When InP (P63mc) is measured, the band gap is 1.42 eV (nanostructure, 300 K, photoluminescence).
Task: estimate the HSE06+D3(BJ) result for wurtzite indium monophosphide.
Answer: calculated widest gap near the Fermi level 1.436 eV and calculated gap between filled and empty levels 1.436 eV

As measured, undoped ScPO4 (I41/amd) has an optical gap of 7.0 eV (single crystal, excitonic).
Task: estimate the HSEsol result for an As dopant on a P site (As_P) in zircon-type scandium(III) phosphate (No. 141) (sublattice concentration 1/6).
Answer: calculated widest gap near the Fermi level 5.997 eV and calculated gap between filled and empty levels 5.997 eV

Experiment gives CsAuBr3 (I4/mmm) an optical gap of 1.6 eV (distorted perovskite, optical reflectivity).
Q: What does GGA-PBE give for tetragonal CsAuBr3 perovskite?
A: The calculated widest gap near the Fermi level is 1.134 eV and the calculated gap between filled and empty levels is 0.772 eV.

Experiment gives undoped Sb2S3 (orthorhombic stibnite, Pnma) a band gap of 1.7 eV (single crystal, optical absorption).
Task: estimate the DFT-LDA result for a Sn dopant on a Sb site (Sn_Sb) (3-fold site) in Sb2S3 (diantimony trisulfide) (No. 62) (sublattice concentration 1/16).
Answer: calculated widest gap near the Fermi level 0.812 eV and calculated gap between filled and empty levels 0.000 eV

Q: What does GGA-PBEsol give for a neutral Ge vacancy (site 2 of 3) in Ge3SiO8 (P2) (24-atom cell)?
A: The calculated widest gap near the Fermi level is 2.466 eV and the calculated gap between filled and empty levels is 0.000 eV.

When undoped HgS (hexagonal, P3121) is measured, the band gap is 2.0 eV (300 K).
Task: estimate the HSE result for an As dopant on a S site (As_S) in cinnabar (mercury(II) sulfide) (sublattice concentration 1/12) (remark: doubtful).
Answer: calculated widest gap near the Fermi level 1.143 eV

Task: estimate the LAK result for a Mg dopant on a Si site (Mg_Si) (site 3 of 11) in GeSi11 (No. 8) (sublattice concentration 1/33).
Answer: calculated widest gap near the Fermi level 0.715 eV and calculated gap between filled and empty levels 0.000 eV

Q: What does GGA-PBE give for a neutral S vacancy (V_S) in MgGeCS (No. 25) (32-atom supercell)?
A: The calculated widest gap near the Fermi level is 0.646 eV and the calculated gap between filled and empty levels is 0.646 eV.

Task: estimate the HSE result for InGa3Al2P6 (No. 156).
Answer: calculated widest gap near the Fermi level 1.802 eV and calculated gap between filled and empty levels 1.802 eV

Q: What does PBE0 give for a Br dopant on a Cl site (Br_Cl) (4-fold site) in Rb3Cr2Cl9 (No. 194) (sublattice concentration 1/18)?
A: The calculated widest gap near the Fermi level is 4.309 eV, the calculated gap between filled and empty levels is 4.309 eV, the net spin moment of the cell is 12 μB and the largest spin moment on one atom is 2.738 μB.

Q: What does HSE give for W5S4Se2Te4 (No. 8)?
A: The calculated widest gap near the Fermi level is 1.380 eV and the calculated gap between filled and empty levels is 1.380 eV.

Q: What does PBEsol+D3(BJ) give for Sn2S3Se (No. 44)?
A: The calculated widest gap near the Fermi level is 0.591 eV and the calculated gap between filled and empty levels is 0.591 eV.

Task: estimate the HSE06@PBE result for neutral Mg on the Zn site (Mg_Zn) (site 4 of 4) in MgCdZn4O6 (No. 156) (36-atom supercell).
Answer: calculated widest gap near the Fermi level 1.821 eV and calculated gap between filled and empty levels 1.821 eV

Task: estimate the rVV10 result for LiAlO2 (P41212).
Answer: calculated widest gap near the Fermi level 4.508 eV and calculated gap between filled and empty levels 4.508 eV

Q: What does HSEsol give for a neutral Bi vacancy in BiSbTe3 (R3m) (35-atom cell)?
A: The calculated widest gap near the Fermi level is 0.447 eV, the net spin moment of the cell is 1 μB and the largest spin moment on one atom is 0.113 μB.

Q: What does GGA-PBE give for a Ge dopant on an As site (Ge_As) in K2Be2AsP (No. 187) (sublattice concentration 1/4) (remark: doubtful: the moment doesn't fit the electron count, so bands are partly filled on this k-mesh)?
A: The calculated widest gap near the Fermi level is 0.336 eV and the calculated gap between filled and empty levels is 0.000 eV.

Task: estimate the HSE06@PBE result for Ba2LaTaO6 (No. 148).
Answer: calculated widest gap near the Fermi level 5.441 eV and calculated gap between filled and empty levels 5.441 eV

Q: What does PBE+D3(BJ) give for a S dopant on a Se site (S_Se) (site 3 of 3) in InGa3TeSe3 (No. 156) (sublattice concentration 1/12)?
A: The calculated widest gap near the Fermi level is 0.238 eV and the calculated gap between filled and empty levels is 0.238 eV.

Q: What does PBE+D3 give for PbSn3O8 (No. 65)?
A: The calculated widest gap near the Fermi level is 0.587 eV and the calculated gap between filled and empty levels is 0.189 eV.

Q: What does GGA-PBEsol give for a Ge dopant on an In site (Ge_In) in InGa2AlO6 (No. 146) (sublattice concentration 1/4)?
A: The calculated widest gap near the Fermi level is 2.336 eV and the calculated gap between filled and empty levels is 0.000 eV.

Task: estimate the HSEsol result for W2Mo2Se7Te (No. 156).
Answer: calculated widest gap near the Fermi level 1.094 eV and calculated gap between filled and empty levels 1.094 eV

Task: estimate the PBE0@PBE result for Cs2Ge2Cl3Br3 (No. 8).
Answer: calculated widest gap near the Fermi level 1.930 eV and calculated gap between filled and empty levels 1.930 eV

Task: estimate the HSE06@PBE result for a Bi dopant on a Se site (Bi_Se) in Li4BaSe2I2 (No. 123) (sublattice concentration 1/8).
Answer: calculated widest gap near the Fermi level 1.101 eV, calculated gap between filled and empty levels 1.101 eV, net spin moment of the cell 1 μB and largest spin moment on one atom 0.241 μB

Q: What does HSE give for Al2AsSb (No. 1)?
A: The calculated widest gap near the Fermi level is 1.413 eV and the calculated gap between filled and empty levels is 1.413 eV.

Q: What does HSE06@PBE give for I substituting for Br in GaSBr (Pmmn) (1 in 8)?
A: The calculated widest gap near the Fermi level is 2.153 eV and the calculated gap between filled and empty levels is 2.153 eV.

Task: estimate the PBE+D3(BJ) result for W4SSe7 (No. 156).
Answer: calculated widest gap near the Fermi level 0.761 eV and calculated gap between filled and empty levels 0.761 eV

Task: estimate the r²SCAN result for CaAs2O6 (P-31m).
Answer: calculated widest gap near the Fermi level 4.407 eV and calculated gap between filled and empty levels 4.407 eV

When undoped SrSnO3 (Pnma) is measured, the band gap is 3.9 eV (powder, 295 K, UV-Vis-NIR reflectance).
Q: What does GGA-PBEsol give for an Al dopant on a Sn site (Al_Sn) in SrSnO3 (strontium tin oxide) (No. 148) (sublattice concentration 1/6)?
A: The calculated widest gap near the Fermi level is 2.773 eV and the calculated gap between filled and empty levels is 0.000 eV.

Task: estimate the mBJ result for a neutral O vacancy (site 5 of 6) in MgCdSn2O6 (Cm) (30-atom cell).
Answer: calculated widest gap near the Fermi level 2.026 eV and calculated gap between filled and empty levels 2.026 eV

Q: What does PBE0@PBE give for Sn3SiO8 (R-3)?
A: The calculated widest gap near the Fermi level is 3.256 eV and the calculated gap between filled and empty levels is 3.256 eV.

Task: estimate the HSE result for a neutral Sn-on-Si antisite (site 1 of 4) in SnSi4Ge5 (Imm2) (30-atom cell).
Answer: calculated widest gap near the Fermi level 0.600 eV and calculated gap between filled and empty levels 0.600 eV

Q: What does HSE06@PBE give for a neutral O vacancy (V_O) (next to 3 Zr) in Zr3SiO8 (No. 65) (24-atom supercell)?
A: The calculated widest gap near the Fermi level is 2.190 eV and the calculated gap between filled and empty levels is 1.088 eV.